We ran GGA-PBEsol on LiBa4CuC2O10 (#121) (+1.5% uniaxial strain along [100]) and found that its energy relative to the unstrained cell is 1.153 meV/atom and its uniaxial stress, positive in tension is 1.784 GPa.
We ran r²SCAN on La2O3 (R-3c) and found that its volume is 17.6 Å³ per atom. In the lab, La2O3 (Ia-3) shows a volume of 18.62 Å³/atom (diffraction).
We ran HSE on YRe2Ga2C (P4/mmm) and found that its theoretical band gap is 0.00 eV.
We ran LDA on SnCSi6 (#25) and found that its energy of formation is 0.25 eV per atom.
When In4BiSb3 (#215) is calculated with PET-OMat-S (machine-learned potential), the volume is 37.5 Å³ per atom.
We ran GGA-PBEsol on InGaAl2N3As (Cm) (remark: without LO-TO splitting) and found that its top optical phonon is 626 cm⁻¹.
We ran SG4 on In4NAs3 (#156) (on the lattice of In4NP3) and found that its density of states within about 0.2 eV of the Fermi level is 0.087 states/eV per atom.
We ran r²SCAN on 3R-copper gallium oxide and found that its elastic constant C33 is 509.5 GPa, its elastic constant C44 is 31.17 GPa, its Poisson's ratio (Hill average) is 0.334, its longitudinal speed of sound in a polycrystal is 6.465 km/s, its transverse speed of sound in a polycrystal is 3.231 km/s and its elastic Debye temperature is 485.6 K.